First-principles data

La3CuAl3Ge2 (space group P-62m)
functional: PBEsol
remark: without LO-TO splitting
ω_max(Γ): 279 1/cm

rhombohedral Mg2PH (space group R-3m, rhombohedral)
functional: PBEsol
remark: without LO-TO splitting
ω_max(Γ): 1686 1/cm

Ga4Al2P3As3 (space group P-4m2)
functional: PBEsol
remark: without LO-TO splitting
ω_max(Γ): 431 1/cm

Hf2S (space group P63/mmc), +1.2% biaxial strain in the (10-10) plane
functional: r2SCAN
remark: without LO-TO splitting
ω_max(Γ): 304 1/cm

rhombohedral La6TeS12 (space group R-3, rhombohedral)
functional: PET-OMat-S (machine-learned potential)
remark: without LO-TO splitting
ω_max(Γ): 292 1/cm

tetragonal RbMg4Sb3 (space group P4/mmm, tetragonal), P = 2 GPa
functional: PET-MAD-S 1.6+D3(BJ) (machine-learned potential)
remark: without LO-TO splitting
ω_max(Γ): 290 1/cm

triclinic NSe2O (space group P-1, triclinic)
functional: rVV10
remark: without LO-TO splitting
ω_max(Γ): 765 1/cm

rhombohedral ScSbS3 (space group R3c, rhombohedral)
functional: r2SCAN
remark: without LO-TO splitting
ω_max(Γ): 354 1/cm

monoclinic Ag2CuZn (space group C2/m, monoclinic)
functional: PET-OMat-S (machine-learned potential)
remark: without LO-TO splitting
ω_max(Γ): 189 1/cm

La3InS (space group Pm-3m)
functional: HSE06
remark: without LO-TO splitting
ω_max(Γ): 359 1/cm

hexagonal SrPdSb (space group P6_3/mmc, hexagonal)
functional: HSE03+SOC
remark: without LO-TO splitting
ω_max(Γ): 197 1/cm

tetragonal WSi (space group P4/nmm, tetragonal), uniaxially strained by +2% along [100], zero transverse strain
functional: PBEsol
remark: without LO-TO splitting
ω_max(Γ): 373 1/cm

tetragonal CsNaCdS2 (space group I-4m2, tetragonal)
functional: HSE06
remark: without LO-TO splitting
ω_max(Γ): 288 1/cm

orthorhombic TaV2W3 (space group Amm2, orthorhombic)
functional: HSE06
remark: without LO-TO splitting
ω_max(Γ): 274 1/cm

orthorhombic GaAlBAs3 (space group Imm2, orthorhombic)
functional: MACE-MPA-0 (machine-learned potential)
remark: without LO-TO splitting
ω_max(Γ): 418 1/cm

rhombohedral Sc2SeTe2 (space group R-3m, rhombohedral)
functional: LDA
remark: without LO-TO splitting
ω_max(Γ): 251 1/cm

Sc2NbSiO7 (space group Cm), on the lattice of Sc2NbVO7
functional: r2SCAN
remark: without LO-TO splitting
ω_max(Γ): 989 1/cm

Mg5CdPt4Au2 (space group I4/mmm), at 10 GPa
functional: r2SCAN
remark: without LO-TO splitting
ω_max(Γ): 350 1/cm

MAX-phase Nb2GaC, +2.4% equibiaxial strain in (11-20), other strain components zero
functional: r2SCAN
remark: without LO-TO splitting
ω_max(Γ): 617 1/cm

scheelite-type YVO4 (space group I4_1/a, tetragonal)
functional: r2SCAN
remark: without LO-TO splitting
ω_max(Γ): 847 1/cm
observed: highest zone-centre phonon 829 cm⁻¹ (Raman)

triclinic NbN2F4 (space group P-1, triclinic)
functional: HSE06+D3(BJ)
remark: without LO-TO splitting
ω_max(Γ): 2476 1/cm

γ′-TaCo3
functional: EAM (force field)
remark: without LO-TO splitting
ω_max(Γ): 285 1/cm

Cs2AgAuTe2 (space group P-6m2), +1% uniaxial strain along [0001]
functional: PBEsol
remark: without LO-TO splitting
ω_max(Γ): 146 1/cm

monoclinic Sc2SiGeO7 (space group Cm, monoclinic), -0.75% (001) biaxial strain
functional: PBEsol
remark: without LO-TO splitting
ω_max(Γ): 1071 1/cm